LDA run on ZnInF5 (space group No. 15) finished: electron effective mass = 0.42 m_e
BEEF-vdW run on VWS2Te2 (space group No. 156) finished: calculated band gap = 0.00 eV
r²SCAN run on RbNaAuBi (space group No. 40) (remark: doubtful) finished: static dielectric constant = 16.9
r2SCAN+D3(BJ) run on LaY2LuO6 (space group No. 156) finished: lowest optical phonon at the zone centre (negative if imaginary) = 69.92 cm⁻¹, mean electronic relative permittivity = 4.265, long-wavelength refractive index (mean over directions) = 2.065, birefringence (extraordinary less ordinary index) = -0.039
GGA-PBEsol run on hexagonal La2O3 (space group No. 164), shear strain of +2.4% between the [0001] and [11-20] directions finished: calculated smallest direct gap = 3.866 eV [experiment: La2O3 (C-form, Ia-3): optical gap = 5.6 eV (film, onset of strong absorption, UV absorption edge)]
HSE run on Sr2PtCuP2 (space group No. 38) finished: calculated band gap = 0.00 eV
B3LYP run on NaLiTeO4 (space group No. 82), ε = +2.4% along [110], all other strain components zero finished: calculated smallest direct gap = 5.044 eV, energy relative to the unstrained cell = 1.329 meV/atom, uniaxial stress, positive in tension = 1.040 GPa
PET-OMAD-S+D3(BJ) (machine-learned potential) run on gamma′-GaSe finished: volume = 23.0 Å³/atom [experiment: GaSe (P63/mmc): volume = 24.24 Å³/atom (diffraction)]